Computed values

compound & space group & case & method & theoretical Eg [eV] & lab value \\
\hline
ZrHf2S6 & R-3, rhombohedral & - & HSE06@PBE & 1.72 & - \\
Li2O & Fm-3m & - & GW (G0W0 from PBEsol) & 7.33 & optical gap 6.6 eV (optical absorption) \\
Bi3Tl2Pt4I3 & Cm, monoclinic & isolated sheet, 1 layer & HSE06 & 1.80 & - \\
α-GeSe & Pnma & sheet, 1 layer & LDA & 1.05 & GeSe (Pnma): band gap 1.26 eV (nanostructure, 4 layers, diffuse reflectance) \\
NiAs-type nickel(II) telluride & - & (10-10) slab, 13.8 Å film & LDA & 0.00 & - \\
vacancy-ordered double perovskite cesium hexabromostannate & - & (111) slab, 18.7 Å film & HSE06@PBE & 2.61 & - \\
CdP2SnS6 & R-3 & sheet, 2 layers & r2SCAN & 1.90 & - \\
lutetium(III) selenide & Immm, orthorhombic & (010) slab, 11.0 Å film & r2SCAN & 1.93 & - \\